First-principles data

InAgCs2Cl6 double perovskite
functional: r²SCAN+D3(BJ)+SOC
volume: 28.5 Å^3/atom
expt.: volume = 28.68 Å³/atom (213 K, diffraction)

TiZrBa2Se6 (space group P-3m1), at 4.5 gigapascals
functional: DFT (PBEsol)
mean density of states in a window of roughly ±0.2 eV centred on EF: 0.326 states/eV per atom

ilmenite-type SnMgO3 (space group R-3)
functional: WC
calculated smallest direct gap: 2.699 eV

Ga3AsP2O12 (space group C2), +1.6% (001) biaxial strain
functional: DFT (PBEsol)
volume: 13.6 Å^3/atom

PtRu5NbTa (space group Pmm2), -2% (001) biaxial strain
functional: DFT (PBE)
longest Ru bond length in the first coordination shell: 2.792 Å
out-of-plane strain normal to (001): 2.148 %

ordered MoSe1.75S0.25, sheet, ε_biax = +1% in plane
functional: PW91
harmonic average of the effective mass of holes over crystal directions: 0.630 mₑ

OsCa2H6 (space group Fm-3m), -1% (110) biaxial strain
functional: DFT (PBE)
energy difference ΔE with respect to the unstrained lattice: 0.890 meV per atom
mean in-plane normal stress in the tension-positive convention: -1.362 GPa

Ti2AlCuO6 (space group R3), +1.2% (0001) biaxial strain
functional: HSEsol
calculated smallest direct gap: 2.257 eV